Calculated properties

Crystal  Space group  Method  Remark  Enthalpy of formation [eV per atom]  lab value
orthorhombic GePb₃C₃Sn  Pmm2, #25  r2SCAN+rVV10  -  1.1  -
Ta2NbPt3Al6  Cmmm  r2SCAN  -  -0.7  -
tetragonal BaAgGaSn₂  I4mm, #107  r2SCAN+SOC  -  -0.5  -
Zn2GaNO2  Cmc21  LDA  doubtful: it includes the strain energy of another functional's geometry  -1.4  -
monoclinic NaZrAsO₅  C2/c, #15  HSE06  -  -2.3  -
TaRh  Pnma  OFR2  doubtful: it includes the strain energy of another functional's geometry  -0.4  -
tetragonal zirconium trialuminide  P4/mmm, #123  r2SCAN+rVV10  doubtful: it includes the strain energy of another functional's geometry  -0.2  Al3Zr (D023 tetragonal (tI16), I4/mmm): formation enthalpy -206.4 kJ/mol (298 K, solution calorimetry in liquid Al)
hexagonal NbPdAl  P6₃/mmc, #194  SevenNet-0 (machine-learned potential)  -  -0.5  -
Rb2TaNbS6  Imm2  HSE06  -  -1.1  -
SnGe3Pb6  I-4m2  MACE-MPA-0 (machine-learned potential)  -  0.2  -
orthorhombic ordered GeSe₀.₂₅Te₀.₇₅  Cmmm, #65  r2SCAN  -  0.0  -
tetragonal Au₃Zn  P4/mmm, #123  r2SCAN  -  -0.1  -
trigonal Zr₃S₂Se₃Te  P3m1, #156  LDA  -  -1.5  -
orthorhombic BaZn₂Ge₂  Fmmm, #69  SCAN  doubtful: it includes the strain energy of another functional's geometry  -0.4  -
monoclinic TaPt₂Se₄Te₂  C2/m, #12  PBEsol  doubtful: it includes the strain energy of another functional's geometry  -0.3  -
tetragonal RhCu  P4mm, #99  PBEsol  -  0.1  -